DFT results

BaMnB2O5 in #14
functional: DFT-r2SCAN
density: 4.19 g/cm³
energy above competing phases: -6 meV/atom
cohesive energy: 6.23 eV/atom

Ni3Si in #82
functional: DFT-r2SCAN
shear modulus: 59 GPa
Young's modulus: 161 GPa
experimental value: Ni3Si (Pm-3m): Young's modulus = 139.3 GPa

stillwellite-type BaBAsO5, (10-10) facet
functional: r2SCAN+rVV10
ionization energy: 7.0 eV

In7NbSe20 in #1, (010) facet
functional: r2SCAN+rVV10
surface energy: 0.2 J/m²

Na3CrF6 in #14
functional: DFT-r2SCAN
density: 3.22 g/cm³
energy above competing phases: -40 meV/atom
cohesive energy: 4.30 eV/atom

Rh3Si4 in #62
functional: DFT-r2SCAN
formation energy: -0.7 eV per atom

Cu8In4Al4OTe15 in P1
functional: HSEsol
magnetic moment: 0.0 μB per atom

α-Si3N4, (21-30) facet
functional: DFT-r2SCAN
remark: may be polar
surface energy: 3.0 J/m²
experimental value: Si3N4 (phase not stated): mean surface energy = 1.8 J/m² (clean powder)

Nd2InTe in #166
functional: r2SCAN+rVV10
density: 6.90 g/cm³
energy above competing phases: 85 meV/atom
states at Fermi level: 0.46 per eV per atom

CaY2Ge4O12 in #125, (110) facet
functional: DFT-r2SCAN
remark: may be polar
surface energy: 1.6 J/m²

IrGe4 in P3121, (10-11) surface
functional: DFT-r2SCAN
surface energy: 0.9 J/m²

TaMoBe4 in P-3m1
functional: DFT-r2SCAN
volume: 11 Å³ per atom

Ti5NbC3 in #12, spin-unpolarized
functional: DFT-r2SCAN
shear modulus: 79.4 GPa
Young's modulus: 204 GPa

MgIn2Te4 in #82, (100) facet
functional: HSE06, as a correction to r2SCAN+rVV10
remark: about 0.4 eV less on a face of like energy
ionisation energy by HSE06: 6.25 eV
electron affinity by HSE06 at the most stable face: 4.19 eV

Na4Al3Si3O12(OH) in #161
functional: r2SCAN+rVV10
magnetic moment: 0.0 μB per atom

orthopyroxene MgGeO3
functional: DFT-HSE06
calculated band gap: 5.0 eV
experimental value: optical gap = 5.68 eV (polycrystal, 295 K, diffuse reflectance)

Ag2CdGeSe2S2 in #5
functional: r2SCAN+rVV10
calculated least direct gap: 0.67 eV

Mn4FeGa in C2/m, (001) surface
functional: DFT-r2SCAN
adsorption energy of H by r2SCAN: -0.63 eV
adsorption energy of N by r2SCAN: -1.61 eV
adsorption energy of H less that of N by r2SCAN: 0.98 eV

MgGa2SnN4 in #31, (210) facet
functional: DFT-r2SCAN
surface energy: 1.7 J/m²

Zn2GaO2N in #36, Ag interstitial defect
functional: the study of a defect (r2SCAN, against HSE06's band edges)
defect's formation energy in mid-gap, under the growth that favours it: 3.90 eV
interstitial's formation energy in mid-gap, from its element: 3.71 eV

La36CrW5O72 in #2
functional: DFT-r2SCAN
magnetic moment: 0.0 μB per atom

CdAsP in #33, carriers: holes
functional: DFT-HSE06
hole mass in HSE06, in the lightest direction: 0.38 mₑ
hole mass in HSE06, in the heaviest direction: 0.63 mₑ
assured density-of-states mass of the holes in HSE06: 1.13 mₑ
complexity factor of the holes in HSE06: 5.4
assured complexity factor of the holes in HSE06: 2.5
least vertical distance from the holes' band to the next, near its edge, in HSE06: 0.00 eV

9R-BaMnO3
functional: DFT-r2SCAN
shear modulus: 69 GPa
Young's modulus: 173 GPa

Pd7In in #139, interstitial Pd
functional: DFT-r2SCAN
volume that one added Pd atom takes up: 29.5 Å³
change of the cell's net moment with one Pd atom added: 0.00 μB

Hf2AlN MAX phase
functional: revTPSS
volume: 16 Å³ per atom

HfNb2C3 in P-3m1
functional: DFT-r2SCAN
volume: 12 Å³ per atom

Sr6ZrO8 in #225
functional: DFT-r2SCAN
magnetic moment: 0.0 μB per atom

In3GaSb4 in P-43m, (100) surface
functional: RPBE
remark: on (100), C next to In, O to In and Sb
barrier to splitting gaseous CO2 in RPBE: 1.882 eV
transition-state energy for splitting CO2 in RPBE: 1.88 eV

orthorhombic Cu2ZnSiS4
functional: r2SCAN+rVV10
volume: 18 Å³ per atom
experimental value: volume = 18.26 Å³/atom (296 K, diffraction)

ZnAlSbTe in #160, start: r²SCAN
functional: G₀W₀@r2SCAN
least direct gap by G0W0 from r2SCAN: 2.28 eV
excess of the least direct gap over the band gap by G0W0 from r2SCAN: 0.00 eV

LaOsGe3 in #107, (213) facet
functional: DFT-r2SCAN
surface energy: 1.3 J/m²

CaRu2As2 in #139, (001) facet
functional: DFT-r2SCAN
adsorption energy of whole CO2 in r2SCAN: -1.46 eV